Calculated properties

Calculations on MgY intermetallic in P-6m2, No. 187 with RPBE yield a density of electronic states g(E) within roughly 0.4 eV on either side of the Fermi level of 1.165 states/eV per atom, an isotropic shear modulus μ (Hill approximation) of 14.32 GPa, a Young's modulus (Voigt–Reuss–Hill average) of 37.42 GPa, an E − E(CsCl-type) of 150.1 meV/atom, a Poisson's ratio ν_H in the Hill approximation of 0.307 and a longitudinal wave velocity of the polycrystalline aggregate of 4.027 km/s. When MgY (Pm-3m) is measured, the shear modulus is 26.8 GPa (Voigt average from measured stiffnesses).

Calculations on ScTiBiAlO6 in R3, No. 146 (+0.8% (0001) biaxial strain) with DFT (PBEsol) yield a density of electronic states g(E) within roughly 0.2 eV on either side of the Fermi level of 0.268 states/eV per atom, a spin polarisation of the electronic states near the Fermi level of 14.31 %, a maximum atom-resolved spin moment of 0.196 μB, an E_strain of 1.236 meV/atom and a mean biaxial stress (tension positive) of 2.578 GPa.

Calculations on the sodium lanthanum hafnium oxide NaLaHf2O6 in I-42m, No. 121 with HSE06@PBE yield a theoretical energy band gap of 6.00 eV.

With PET-OMAD-S+D3(BJ) (machine-learned potential), we obtain for BiSbTe3 in Pmc21, No. 26 (+1.6% (001) biaxial strain) a mean atomic volume of 30.6 Å3/atom.

Calculations on AgIO3 in P63 with MACE-MPA-0 (machine-learned potential) (remark: without LO-TO splitting) yield a highest optical phonon frequency at Γ of 708 cm-1.

Calculations on TaSbO5 in Cmmm, No. 65 with SevenNet-l3i5 (machine-learned potential) yield a bulk elastic modulus of 185 GPa.

With DFT (PBE), we obtain for zinc blende gallium antimonide (remark: without LO-TO splitting) a highest optical phonon frequency at Γ of 209 cm-1. As measured, it has a highest zone-centre phonon of 225.6 cm⁻¹ (zinc blende, Raman scattering).

Calculations on cubic rhenium trioxide in Pm-3m, No. 221 (at p = 5 GPa) with PET-OMat-S (machine-learned potential) yield a mean atomic volume of 13.3 Å3/atom. As measured, ReO3 (Pm-3m) at ambient pressure has a volume of 13.02 Å³/atom (diffraction).

With AM05, we obtain for the gallium aluminum oxide GaAlO3 in Cm, No. 8 a mean atomic volume of 10.0 Å3/atom.

Calculations on Al2CS in R3m (+0.5% uniaxial strain along [1-100]) with DFT (PBEsol) yield a theoretical lowest direct band-gap energy E_dir of 1.655 eV.

With DFT (PBE), we obtain for WMoO6 in P21/m (at 4 GPa) an a of 6.621 Å, a lattice parameter b of 5.288 Å, a lattice constant c of 6.621 Å, a density of 5.598 g cm⁻³, an average nearest-neighbor distance of 1.809 Å and a d_max from O to its first coordination shell of 1.899 Å.

Calculations on W4SSe7 in P3m1 with GFN1-xTB (tight binding) yield a mean atomic volume of 18.6 Å3/atom.